Simulation summary

TiTaIrRu5 (space group Pmm2), on the lattice of TiTaIrCo5 | HSE | computed energy gap 0.00 eV
HfTiSnS6 (space group P3m1) | HSE | computed energy gap 1.34 eV
Xe (space group Fm-3m) | HSE06+D3 | computed direct gap E<sub>g</sub>,dir 7.383 eV; vs observed: Xe (solid, Fm-3m): band gap 9.33 eV
BiNbO<sub>4</sub> (space group No. 36), biaxial ε<sub>∥</sub> = +0.75%, (001) plane | HSE | longest O–neighbour distance in the first coordination sphere 2.328 Å | ε<sub>⊥</sub> (normal to the (001) plane) -0.556 %
C6N6O3 (space group P21) | PBEsol+D3 | average electron effective mass 2.77 mₑ
WN (space group No. 62) | LDA (VWN) | average DOS within approximately ±0.2 eV of the Fermi level 0.414 states/eV per atom
wolframite-type MnMoO<sub>4</sub> | MACE-MPA-0 (machine-learned potential) | atomic volume 12.1 Å3/atom; vs observed: MnMoO4 (C2/m): volume 14.23 Å³/atom (diffraction)
orthorhombic YbFeO3 (space group Pnma) | HSE (remark: doubtful) | computed energy gap 1.22 eV; vs observed: optical gap 2.1 eV (orthorhombic)
Ti<sub>7</sub>In<sub>4</sub> (space group No. 166), [0001] axis strained uniaxially by +1% | DFT-LDA (remark: doubtful) | total magnetic moment per atom 0.00 μ_B/atom
La4CuO7 (space group C2/m) | MACE-MPA-0 (machine-learned potential) | G<sub>H</sub> 48.33 GPa | VRH-averaged elastic modulus E 127.4 GPa | Poisson's ratio (Hill) 0.318 | polycrystalline longitudinal sound velocity 5.253 km/s | aggregate shear-wave velocity V<sub>S</sub> 2.716 km/s | Debye characteristic temperature from elastic data 363.5 K
Nb<sub>6</sub>W (space group No. 148) | PET-OMAD-S (machine-learned potential) | elastic modulus C<sub>44</sub> 34.40 GPa | Poisson's ratio (Hill) 0.416 | polycrystalline longitudinal sound velocity 4.437 km/s | aggregate shear-wave velocity V<sub>S</sub> 1.686 km/s | Debye characteristic temperature from elastic data 220.5 K
Mg<sub>2</sub>GdAg (space group No. 139) | HSE12s | atomic volume 22.7 Å3/atom
PbLaAlS<sub>4</sub> (space group No. 11) | M11 | computed direct gap E<sub>g</sub>,dir 7.928 eV
Nb3Au (space group Pm-3n), -2.4% biaxial strain in the (001) plane | r²SCAN | atomic volume 17.2 Å3/atom; vs observed: unstrained Nb3Au (Pm-3n): volume 17.66 Å³/atom (diffraction)
TiMoP<sub>2</sub> (space group No. 194) | r²SCAN | atomic volume 14.8 Å3/atom
O (space group Cmme) | r2SCAN+D3(BJ) | average electron effective mass 0.66 mₑ